DFT results

| Compound | Symmetry | Method | Remark | Result | experiment |
|---|---|---|---|---|---|
| Ba2Si2O5(OH)2·H2O | Fdd2, #43 | r²SCAN shifted to the HSE06 gap | - | E_onset (direct absorption, α = 1/μm) 7.23 eV; calculated absorption edge offset above Eg 0.64 eV; E_onset (direct absorption, α = 10/μm) 7.94 eV; direct contribution to the absorption coefficient at 589 nm 0.00 per μm; maximum theoretical PV efficiency for a 0.5-micrometer-thick absorber (direct absorption only) 0.0 % | - |
| BiGaAl2S6 | C2/c, #15 | r²SCAN+rVV10 | - | calculated minimum vertical gap between the valence and conduction bands 2.55 eV; calculated SOC-corrected band gap 1.90 eV | - |
| Y2Ag3Cd3 | R3m, #160 | DFT (r2SCAN) | - | resistivity × MFP, worst axis 15.9 ×10⁻¹⁶ Ω m² | - |
| C6H6ClO2PSn | P-1, #2 | r²SCAN with spin–orbit coupling | - | valence-band spin splitting 0.00 meV; coefficient α of the SOC-induced valence-band spin splitting 0.00 eV Å; conduction band spin-splitting energy 0.00 meV; conduction band spin splitting parameter αc 0.00 eV Å | - |
| Zr6AlSn | P4/mmm | DFT (r2SCAN) | - | volume per atom 21.6 Å3/atom | - |
| Sc2RhAl | P4/mmm, #123 | DFT (r2SCAN) | - | formation energy -0.76 eV atom⁻¹ | - |
| Ti4AgGaC2 | P63/mmc | DFT (r2SCAN) | - | volume per atom 13.9 Å3/atom | - |
| Y5Pd4Pt | P4/mmm, #123 | DFT (r2SCAN) | - | volume per atom 21.3 Å3/atom | - |
| Mo8O23 | P2/c | r²SCAN+U | - | linear pressure coefficient of Eg -61.6 meV/GPa; calculated derivative of the band gap with respect to ln V 5.26 eV; calculated direct band gap deformation potential ∂Eg,dir/∂ln V 5.16 eV; logarithmic derivative of the magnetic moment with respect to volume 1.82; incompressibility K 85.4 GPa | - |
| CoIn2 | P4/mmm | DFT (r2SCAN) | - | volume per atom 19.5 Å3/atom | CoIn2 (Fddd): volume 18.46 Å³/atom (diffraction) |
| ScPd2In7 | I4/mmm | DFT (r2SCAN) | - | average Bader charge of Sc 1.39 e; average Bader charge of Pd -0.91 e; average Bader charge of In 0.06 e | - |
| TmAuGe | P63mc, #186 | DFT (r2SCAN) | - | solar absorptance αs (opaque) 49 %; VLT (10 nm film) 13 %; spectral extent of optical hyperbolicity 0.00 eV; average interband ε₂ between 800 and 2500 nm 14 | - |
| CaPtZn3 | Cmcm, #63 | DFT (r2SCAN) | - | electronic DOS at the Fermi energy 0.35 per eV per atom | - |
| Ac2ZrN2S2 | I4/mmm | DFT (r2SCAN) | - | average Bader charge of Ac 2.07 e; average Bader charge of Zr 2.30 e; average Bader charge of N -1.83 e; average Bader charge of S -1.39 e | - |
| Co5Al2GeB2 | P4/mbm, #127 | DFT (r2SCAN) | - | closest Co–B contact distance 2.00 angstrom; closest Co–Ge contact distance 2.38 angstrom; closest Al–B contact distance 2.43 angstrom | - |
| Hf2WNi | P4/mmm, #123 | DFT (r2SCAN) | - | free-carrier plasma frequency 5.07 eV; √⟨v_F²⟩ 4.66 ×10⁵ m/s; electrical resistivity times electron MFP 9.39 ×10⁻¹⁶ Ω m²; smallest intraband plasma frequency 4.26 eV; largest principal value of ωp 5.43 eV; ρλ along the most favorable axis 8.03 ×10⁻¹⁶ Ω m² | - |
| TiV5 | P-1, #2 | DFT (r2SCAN) | - | NN V–V separation 2.17 angstrom; closest Ti–V contact distance 2.48 angstrom | - |
| MnFeIr2 | P4/mmm, #123 | DFT (r2SCAN) | metallic, and in good metals electrons carry most of the heat | B/G 1.77; longitudinal wave speed cL 5.18 km s⁻¹; transverse speed of sound 2.94 km s⁻¹; average sound speed v_avg 3.27 km s⁻¹; Debye temperature TD 408 K; minimum lattice thermal conductivity κ_min 1.1 W/(m·K) | - |
| ZrPdZn11 | C2/m, #12 | DFT (r2SCAN) | - | unsigned quadrupole coupling constant (QCC) of Pd 30.8 MHz; position of the highest-frequency peak in the palladium NQR spectrum 9.12 MHz | - |
| YMg3Cu3 | P63/m, #176 | DFT (r2SCAN) | - | ħω_p (intraband, unscreened) 4.24 eV; lowest of the three principal unscreened plasma energies 3.77 eV; lowest bulk plasmon energy 11.92 eV; plasmonic quality factor −ε1/ε2 at 633 nm 0.98; solar absorptance αs (opaque) 27 %; VLT (10 nm film) 27 % | - |
| PbCd3(CO3)4 | R32, #155 | r²SCAN shifted to the HSE06 gap with spin–orbit coupling | - | long-wavelength index of refraction 1.79; ε∞ 3.22; real part of the complex refractive index at 589 nm 1.82; optical birefringence (λ → ∞) 0.187; birefringence (λ = 589 nm) 0.201; Abbe number 38 | - |
| V4GaSiC2 | P-6m2 | DFT (r2SCAN) | - | wavelength of the reflectance dip 570 nm; R_min at the reflectivity dip 46 % | - |
| LaAgAl | Imm2, #44 | DFT (r2SCAN) | - | elastic constant C44 24.3 GPa; elastic constant C55 41.1 GPa; elastic constant C66 18.4 GPa | - |
| CsNaV2O6 | C2/c | r²SCAN shifted to the HSE06 gap | - | E_onset (direct absorption, α = 1/μm) 4.62 eV; calculated absorption edge offset above Eg 0.10 eV; E_onset (direct absorption, α = 10/μm) 4.92 eV; direct contribution to the absorption coefficient at 589 nm 0.00 per μm; maximum theoretical PV efficiency for a 0.5-micrometer-thick absorber (direct absorption only) 0.0 % | - |
| Ti3Ni3Pd | P63/m | DFT (r2SCAN) | - | formation energy -0.38 eV atom⁻¹ | - |
| GaTaSe2 | P-6m2 | DFT (r2SCAN) | - | wavelength of the reflectance dip 700 nm; R_min at the reflectivity dip 27 % | - |
| CaPtGe2 | Immm | DFT (r2SCAN) | - | shear modulus μ 45.6 GPa; Young modulus 119 GPa; negative ratio of transverse to axial strain 0.30; volumetric mass density 8.02 g/cm³; incompressibility K 99.0 GPa; universal elastic anisotropy (AU) 0.82 | - |
| ScCu2Zn4 | I4/mmm, #139 | DFT (r2SCAN) | - | wavelength of the reflectance dip 440 nm; R_min at the reflectivity dip 50 % | - |
| La2(SO4)3 | C2/c, #15 | DFT (r2SCAN) | - | elastic constant C11 119 GPa; elastic constant C12 40.0 GPa; elastic constant C13 15.5 GPa; elastic constant C22 121 GPa; elastic constant C23 35.7 GPa; elastic constant C33 79.4 GPa | - |
| Mg2CuAg5 | Pbam, #55 | DFT (r2SCAN) | - | number of electrons in occupied 3d states per Cu atom 9.8; band center ε_3d − EF of occupied Cu states -2.69 eV; number of electrons in occupied 4d states per Ag atom 9.9; band center ε_4d − EF of occupied Ag states -5.22 eV | - |
| Cu3Sc4Te8 | Imm2, #44 | r²SCAN+rVV10 | - | formation energy -0.98 eV atom⁻¹ | - |
| CaY4Pd15 | P4/mmm, #123 | DFT (r2SCAN) | - | ε2^inter(3 eV) 20; ε2^inter(5 eV) 9.7 | - |